lithium cadmium tantalum oxide (Li2CdTa2O7) (#139) | DFT-PBEsol (remark: doubtful) | harmonic average of the effective mass of holes over crystal directions 1.928 mₑ
Al3 As1 Ga1 P3 (#8), biaxially strained by -1% in the (001) plane | PBEsol+D3(BJ) | computed direct gap Eg,dir 1.603 eV
ordered PbI0.25Cl1.75 (#6) | HSE06@PBE | computed direct gap Eg,dir 3.916 eV
titanium niobium nitride (Ti2NbN3) (#47), strained +2.25% in shear between [001] and [010] | DFT (LDA) | density of states within about 0.4 eV of the Fermi energy 0.445 states/eV per atom
lithium niobium bismuth oxide (Li2NbBiO6) (#146), ordered, space group R3, 40% unlike pairs | DFT-PBEsol (remark: doubtful) | density of states within about 0.4 eV of the Fermi energy 0.267 states/eV per atom
FeCoSi (Pnma) | DFT-PBE | net magnetization 0.79 μB/atom
B3 aluminium arsenide | DFT-PBE | lattice parameter a 5.733 Å | density 3.592 g/cm^3 | average nearest-neighbor distance ⟨dNN⟩ 2.482 Å; vs expt.: a = 5.66 Å (cubic, single crystal, 300 K), density 3.76 g/cm³ (zincblende, calculated from lattice parameter)
CsKCl2 (Cmcm) | DFT-PBEsol | static dielectric constant 8.5
Hf3Zr2N5 (C2/m), -3% uniaxial strain along [100], other dimensions held | DFT-r2SCAN | average nearest-neighbor distance ⟨dNN⟩ 2.224 Å | min. N–1NN distance 2.203 Å | largest N–ligand distance in the first coordination shell 2.334 Å
Sr2HfTiO6 (P4/mmm), +3% biaxial strain in the (001) plane | RPBE | mean atomic volume 14.1 Å^3/atom
potassium yttrium hafnium oxide (KYHf2O6) (#225) | DFT-PBE | compression modulus 165 GPa
rhombohedral elemental antimony, biaxially strained by +1% in the (0001) plane | DFT-PBE | mean atomic volume 32.7 Å^3/atom; vs expt.: unstrained Sb (R-3m): volume 29.96 Å³/atom (4 K, diffraction)
CdZn3O4 (Amm2) | PW91 | harmonic average of the effective mass of holes over crystal directions 0.249 mₑ
Ge2 N4 Si1 (#122), -3% [100] uniaxial strain | MACE-MPA-0+D3(BJ) (machine-learned potential) | energy difference ΔE with respect to the unstrained lattice 5.536 meV per atom | uniaxial stress (+ tensile, − compressive) -5.186 GPa
Al4Se3S (P3m1) | DFT-HSE06 | computed direct gap Eg,dir 3.104 eV
titanium tantalum niobium nitride (TiTaNb2N4) (#156), biaxially strained by -3% in the (0001) plane | PET-MAD-S 1.6 (machine-learned potential) | energy difference ΔE with respect to the unstrained lattice 41.99 meV per atom | average in-plane normal stress (+ tensile, − compressive) -22.79 GPa
ordered Ta0.4Nb0.6C (#12) | SevenNet-l3i5 (machine-learned potential) | E_form -0.57 eV atom⁻¹
CoP4 (Immm) | DFT (LDA) | density of states within about 0.2 eV of the Fermi energy 0.460 states/eV per atom
Cs5Cl3Br2 (Immm) | PET-OMat-S (machine-learned potential) | Voigt–Reuss–Hill shear modulus 5.69 GPa | VRH Young's modulus 14.69 GPa
hafnium zirconium bismuth bromide (HfZrBi2Br2), two-dimensional crystal, in-plane εxx = εyy = +1% | DFT-r2SCAN | density of states within about 0.2 eV of the Fermi energy 0.474 states/eV per atom
zirconium tantalum niobium nitride (Zr2TaNb2N5) (#44), +1% [100] uniaxial strain | DFT-r2SCAN | mean atomic volume 11.3 Å^3/atom
GeTaCSn (P3m1) | DFT-r2SCAN (remark: doubtful: it includes the strain energy of another functional's geometry) | E_form 0.68 eV atom⁻¹
hcp elemental cadmium (#194), at a pressure of 2 GPa | PET-OMat-S (machine-learned potential) | mean atomic volume 21.6 Å^3/atom; vs expt.: Cd (P63/mmc) at ambient pressure: volume 21.59 Å³/atom (diffraction)
hafnium platinum sulfide (HfPtS4) (#10), biaxially strained by -0.8% in the (001) plane | LDA (VWN) (remark: doubtful: the k-points may have missed a band edge, or a crossing of bands) | effective mass of electrons 0.39 mₑ
zirconium molybdenum nitride (ZrMoN2) (#166) | DFT-PBE | mean atomic volume 11.1 Å^3/atom
Pb-Sn compound PbSn (#119) | rSCAN | density of states within about 0.2 eV of the Fermi energy 0.534 states/eV per atom | mean carrier speed at the Fermi energy 12.24 10⁵ m/s
tantalum zirconium silicide (TaZrSi2) (#166) | DFT-PBEsol | lowest optical phonon frequency at Γ (imaginary shown as negative) 144.3 1/cm
paraelectric lithium metatantalate, at a pressure of 4 GPa | DFT-PBEsol | lattice parameter a 5.141 Å | c-axis lattice parameter 13.56 Å | density 7.571 g/cm^3 | average nearest-neighbor distance ⟨dNN⟩ 1.938 Å; vs expt.: LiTaO3 (3m, R3c) at ambient pressure: density 7.45 g/cm³ (single crystal); LiTaO3 (trigonal, R-3c) at ambient pressure: a = 5.22, c = 13.763 Å
NiTiF6 (Fm-3m), on the lattice of NiZrF6 | DFT-r2SCAN | largest single-site spin moment (m_max) 1.825 μ_B
LaBr2, sheet, +1% biaxial strain in its plane | DFT-PBE | density of states within about 0.2 eV of the Fermi energy 1.544 states/eV per atom | energy difference ΔE with respect to the unstrained lattice 1.186 meV per atom | mean normal membrane stress (tension positive) 0.359 N/m
alpha-tungstia (#130) | DFT-PBE | mean atomic volume 14.2 Å^3/atom; vs expt.: volume 13.74 Å³/atom (diffraction)
ordered W0.5Mo0.5O3 (#25) | PET-OMat-S (machine-learned potential) | mean atomic volume 14.3 Å^3/atom